First-principles data

We ran hybrid DFT (HSE06) on ordered Mg<sub>0.2</sub>Cd<sub>0.8</sub>O (I4/m, No. 87) and found that its calculated band gap is 1.33 eV.

When Zn2Sn2As3P (C2) is calculated with DFT (r2SCAN), the calculated band gap is 0.53 eV.

When wurtzite InAs (P63mc) is calculated with G0W0 with spin-orbit coupling, the calculated band gap is 0.52 eV. When InAs (wurtzite, P63mc) is measured, the band gap is 0.48 eV (nanostructure, 10 K, polarized photocurrent spectroscopy).

When Ag<sub>2</sub>GeTe<sub>2</sub>Se (Cmc2<sub>1</sub>, No. 36) is calculated with HSE06 with spin-orbit coupling, the calculated band gap is 0.53 eV.

When Sr<sub>3</sub>SnO<sub>4</sub> (Pmn2<sub>1</sub>, No. 31) is calculated with hybrid DFT (HSE06), the calculated band gap is 3.17 eV.

When Ba<sub>2</sub>BiScO<sub>6</sub> (Fm-3m, No. 225) is calculated with hybrid DFT (HSE06), the calculated band gap is 3.47 eV.

When Sr<sub>18</sub>Co<sub>12</sub>O<sub>35</sub> (P1, No. 1) is calculated with hybrid DFT (HSE06), the calculated band gap is 2.08 eV.

When Lu<sub>7</sub>TiTa<sub>8</sub>O<sub>32</sub> (C2, No. 5) is calculated with r²SCANh, the calculated band gap is 2.27 eV.